delafossite copper gallium oxide [#166], substitutional Re on the Ga site, Re doping level: 7.69%; DD-PBE0 (remark: doubtful: the moment doesn't fit the electron count, so bands are partly filled on this k-mesh); calculated largest Eg near the Fermi energy 1.630 eV; calculated E_gap (HOMO-LUMO) 0.000 eV; net spin magnetization integrated over the cell 2.25 μB; largest local magnetic moment (spin contribution) 1.387 μB; vs observed: undoped CuGaO2 (R-3m): band gap 2.55 eV (powder, optical absorption)
Cd4S3Se3Zn2 [#8], neutral vacant S site (next to 1 Cd and 3 Zn), periodic cell with 36 atoms; DD-r²SCANH; calculated largest Eg near the Fermi energy 2.387 eV; calculated E_gap (HOMO-LUMO) 2.387 eV
Al5Ga2InN8 [#115], neutral vacant Ga site, periodic cell with 32 atoms; r²SCAN; calculated largest Eg near the Fermi energy 1.660 eV; calculated E_gap (HOMO-LUMO) 0.614 eV
B2Ba2O6Sr [#166], substitutional Pb on the Sr site, substitution level 1/4; v2-sregTM; calculated largest Eg near the Fermi energy 3.532 eV; calculated E_gap (HOMO-LUMO) 3.532 eV
Ge2Sb4Se3Te5 [Cm], As substituting for Te (site 5 of 5), 1 in 15; HSE06; calculated largest Eg near the Fermi energy 0.396 eV; calculated E_gap (HOMO-LUMO) 0.000 eV
CuF6NaSr [#149], neutral Sr interstitial, periodic cell with 27 atoms; HSE06 (remark: doubtful); calculated largest Eg near the Fermi energy 2.820 eV
HgAl2SeTe3 [P1]; PBEsol; calculated largest Eg near the Fermi energy 1.157 eV; calculated E_gap (HOMO-LUMO) 1.157 eV
titanite-type CaGe2O5 [#15], substitutional Fe on the Ge site (6-fold site), substitution level 1/8; PBEsol (remark: doubtful); calculated largest Eg near the Fermi energy 0.919 eV
Cd6HgTe7 [#1], neutral vacant Cd site (site 4 of 6), periodic cell with 28 atoms; TM; calculated largest Eg near the Fermi energy 0.774 eV; calculated E_gap (HOMO-LUMO) 0.000 eV
MgO6Pt3 [#65], substitutional Na on the Mg site, substitution level 1/6; r²SCAN+SOC; calculated largest Eg near the Fermi energy 0.788 eV; calculated E_gap (HOMO-LUMO) 0.000 eV
Ba3BrInSe4 [#69], substitutional Cl on the Se site, substitution level 1/16; HSE12s; calculated largest Eg near the Fermi energy 1.822 eV; calculated E_gap (HOMO-LUMO) 0.877 eV; net spin magnetization integrated over the cell 1 μB; largest local magnetic moment (spin contribution) 0.232 μB
wurtzstannite CZTS; r²SCAN+D3(BJ)-ATM (remark: doubtful); calculated largest Eg near the Fermi energy 0.497 eV
Ba2CaSnSe4 [P2/m], Ag substituting for Sn, 1 in 4; HSE06 (remark: doubtful: a hybrid seldom loses a moment, so this one has probably kept a false state from its start); calculated largest Eg near the Fermi energy 2.110 eV; calculated E_gap (HOMO-LUMO) 0.000 eV; net spin magnetization integrated over the cell 0.000 μB; largest local magnetic moment (spin contribution) 0.000 μB
N3WY [#63]; HSE06; calculated largest Eg near the Fermi energy 2.113 eV; calculated E_gap (HOMO-LUMO) 2.113 eV
Hg4Se6Si [#9]; HSEsol; calculated largest Eg near the Fermi energy 0.655 eV; calculated E_gap (HOMO-LUMO) 0.655 eV
MgBeSi2P4 [I-4], Au substituting for Mg, 1 in 4; HSE06; calculated largest Eg near the Fermi energy 1.475 eV; calculated E_gap (HOMO-LUMO) 0.000 eV
thortveitite (Sc2Si2O7) [C2/m], Re substituting for Sc, 1 in 8; HSE06; calculated largest Eg near the Fermi energy 2.680 eV; calculated E_gap (HOMO-LUMO) 2.342 eV; net spin magnetization integrated over the cell 2 μB
F3Sn [#225], substitutional Si on the Sn site (site 2 of 2), substitution level 1/8; LDA; calculated largest Eg near the Fermi energy 1.922 eV; calculated E_gap (HOMO-LUMO) 1.922 eV
B2O6RaSn [#148], neutral vacant Ra site, periodic cell with 40 atoms; PBEsol0; calculated largest Eg near the Fermi energy 4.848 eV; net spin magnetization integrated over the cell 2 μB; largest local magnetic moment (spin contribution) 0.150 μB
SrCu2O2 [I41/amd]; DD-r²SCANH; calculated largest Eg near the Fermi energy 3.588 eV; calculated E_gap (HOMO-LUMO) 3.588 eV; vs observed: band gap 3.3 eV (tetragonal, direct)
Al4P3As [Amm2], neutral As vacancy, 32-atom cell; B3PW91; calculated largest Eg near the Fermi energy 1.273 eV
AlBGaN3 [#36], neutral B interstitial, periodic cell with 24 atoms; HSE06 (remark: doubtful); calculated largest Eg near the Fermi energy 1.738 eV
magnesium tetraboride [#62], substitutional Se on the B site (5-fold site), substitution level 1/32; LDA; calculated largest Eg near the Fermi energy 0.490 eV; calculated E_gap (HOMO-LUMO) 0.000 eV
Ga2Al4P3As3 [Pmm2], neutral Al vacancy (site 2 of 4), 24-atom cell; HSE06; calculated largest Eg near the Fermi energy 1.517 eV; calculated E_gap (HOMO-LUMO) 0.000 eV